HSE06 predicts that CuBe18BSe16S4 (P-42m, tetragonal) has a volume of 16.4 Å³ per atom.
r²SCAN gives ScBeSi (scandium beryllium silicide) (P63/mmc, hexagonal) a magnetic moment of 0.00 μ_B/atom.
r2SCAN+rVV10 predicts that ZnIn3AsSe4 (P1, triclinic) (remark: without LO-TO splitting) has an ω_max(Γ) of 234 cm^-1.
HSE06 gives lithium niobite (LiNbO2) (temperature: 300) a HSE06 BTE lattice thermal conductivity κL in the best-conducting direction at 300 K of 23.50 W/m·K, an average isotopically pure lattice thermal conductivity at 300 K (BTE, HSE06) of 17.43 W/m·K, a proportion of heat-carrying phonon scattering due to 4-phonon interactions at 300 K (Peierls-Boltzmann equation, HSE06 hybrid functional) of 19.8 %, a phonon mean-free-path at a normalised accumulated thermal conductivity of 0.5 at 300 K (Peierls–Boltzmann equation, HSE06) of 19.2 nm, a phonon thermal conductivity along a at 300 K from the BTE with HSE06 force constants of 23.50 W/m·K and a lattice thermal conductivity along the b axis at 300 K from the Boltzmann transport equation with HSE06 of 23.50 W/m·K.
r2SCAN+rVV10 predicts that the (11-23) surface of LuHf3NiIr3Bi4 (R3m) (no spin) has an E_surf of 1.79 J m-2.
r²SCAN predicts that the (11-26) surface of Sn4Bi (R-3m) has a WF of 4.28 eV.
r²SCAN gives V2SiSe4 (Pnma, orthorhombic) a maximum local magnetic moment of 2.48 μB, a magnetic polarization J of 0.00 T and an energetic preference for ferromagnetism over the lowest-lying alternative ordering of -8 meV per magnetic atom.
r²SCAN gives Mo3AlGe3Si2 (P1, triclinic) a magnetic moment of 0.00 μ_B/atom.
r2SCAN+rVV10 predicts that the HgSbP (0001) surface (P3m1, trigonal) has an E_surf of 0.41 J m-2.
r²SCAN predicts that SiTe2 (Fdd2, orthorhombic) (temperature: 300) has a lattice thermal conductivity along the most conductive direction at 300 K (BTE, r2SCAN) of 0.43 W/m·K, a direction-averaged phonon thermal conductivity of the isotopically pure crystal at 300 K from the Boltzmann transport equation with r2SCAN of 0.35 W/m·K, a 4-phonon to total scattering rate ratio for heat-carrying modes (phonon BTE, r2SCAN, 300 K) of 22.0 %, a phonon MFP at 50% of cumulative κL at 300 K from the Boltzmann transport equation with r2SCAN of 3.4 nm, a κL along a at 300 K (BTE, r2SCAN) of 0.43 W/m·K and a lattice contribution to the thermal conductivity along b at 300 K (Boltzmann transport, r2SCAN meta-GGA) of 0.39 W/m·K.
r²SCAN gives CaAlO(BO3) (Cccm, orthorhombic) a ΔHf of -3.14 eV/atom.
In the lab, Ag2ZnSiO4 (Pc) shows a volume of 12.98 Å³/atom (diffraction). r²SCAN predicts that Ag2ZnSiO4 (C2221, orthorhombic) has a volume of 13.2 Å³ per atom.
r2SCAN+rVV10 gives the ordered KIn0.5Ga0.5Sn2 (10-1) surface (P21, monoclinic) an E_surf of 0.53 J m-2.
HSE06 with spin-orbit coupling predicts that (NH4)3Pb3BiTe4F4 (P3m1, trigonal) has a linear spin-splitting coefficient at the conduction band minimum (HSE06) of 3.21 eV Å, an overall proportion of CBM spin polarization along one axis from HSE06 of 50 %, a HSE06+SOC band gap indirectness (E_dir − Eg) of 0.00 eV, a HSE06-calculated overall uniaxial share of spin polarisation at the valence band edge of 50 %, a valley splitting Δv of the valence band edge at the HSE06 level of 0.000 meV and a relative weight of the Rashba component in the HSE06 conduction-band-edge spin texture of 100 %.
r2SCAN+rVV10, from the Fermi surface gives SnF3 (tin fluoride) (R-3c, rhombohedral) a ⟨ωp⟩ of 3.56 eV.
r2SCAN+rVV10 gives the Cs-Au compound Cs2Au (I4/mmm, tetragonal) a ΔHf of -0.22 eV/atom.